DFT results

MnP4 (Cc)
functional: r²SCAN
density: 4.10 g/cm³
energy above competing phases: -71 meV/atom
cohesive energy: 3.70 eV/atom
lab value: MnP4 (monoclinic 8-layer (8L), C2/c): density = 4.082 g/cm³ (298 K, X-ray density)

Be₅Co (F4̄3m)
functional: GGA-PBE
bulk modulus: 150 GPa

Dion–Jacobson CsLaO₇Ta₂
functional: r2SCANh
computed band gap: 3.7 eV

CuFe (P4/mmm)
functional: r²SCAN
density: 8.40 g/cm³
energy above competing phases: 130 meV/atom
cohesive energy: 4.15 eV/atom
states at Fermi level: 0.54 per eV per atom

BeFO₃P (R3), compare: mixture
functional: LDA against the same mixture
energy in LDA above the mixture of its competing phases: 39 meV per atom

Ir₆PaZr (P4/mmm)
functional: r²SCAN
density: 19.01 g/cm³
cohesive energy: 7.70 eV/atom
states at Fermi level: 0.476 per eV per atom

BiCoAsO6 (C2)
functional: r²SCAN
volume: 12 Å³/atom

EuTe (P63/mmc)
functional: r2SCAN+D3
volume: 35 Å³/atom
lab value: EuTe (Fm-3m): volume = 35.68 Å³/atom (diffraction)

CsMgSe₂TeY (Cmcm)
functional: r2SCAN+rVV10
net moment: 0.0 μB/atom

SrNi5Sb3 (Cmcm), compare: mixture
functional: RPBE against the same mixture
energy in RPBE above the mixture of its competing phases: -16 meV per atom

CsRb₂Se₂Tl (Pmn2₁)
functional: HSE
computed band gap: 2.1 eV

Sc2MgCu2 (Cmmm)
functional: r²SCAN
energy of formation: -0.2 eV/atom